Simulation summary

At the r2SCAN+U level, Li3MnAl2NbO7 (space group Pca21) shows a net magnetic moment per magnetic atom with unconstrained spin directions of 0.00 μB.
At the r2SCAN+rVV10 level, W2Te3 (space group Cm) shows a net spin moment of 0.00 μB/atom.
According to r²SCAN, Ag2PdAl (space group F-43m) has a net spin moment of 0.00 μB/atom.
According to r²SCAN, Nb3Ge5 (space group I-42m) has a crystallographic density Dx of 7.96 g cm⁻³, a formation energy with respect to competing phases of 52 meV per atom, an E_coh of 5.15 eV/atom and a DOS(EF) of 0.44 per eV per atom.
At the r2SCAN+rVV10 level, ZnFeAl2Te6 (space group P1) (remark: the magnetic order is undecided) shows a net spin moment of 0.10 μB/atom.
At the r²SCAN level, Hf2TaC (space group P-3m1) shows a net spin moment of 0.00 μB/atom.
When NaV2O4 (C2/c) is measured, the volume is 11.58 Å³/atom (293 K, diffraction). At the r²SCAN level, NaV2O4 (space group Cmcm) shows a volume of 9.9 A^3/atom.
At the r2SCAN+U level, Mn7CrO8 (space group P42/mmc) shows a net spin moment of 0.00 μB/atom.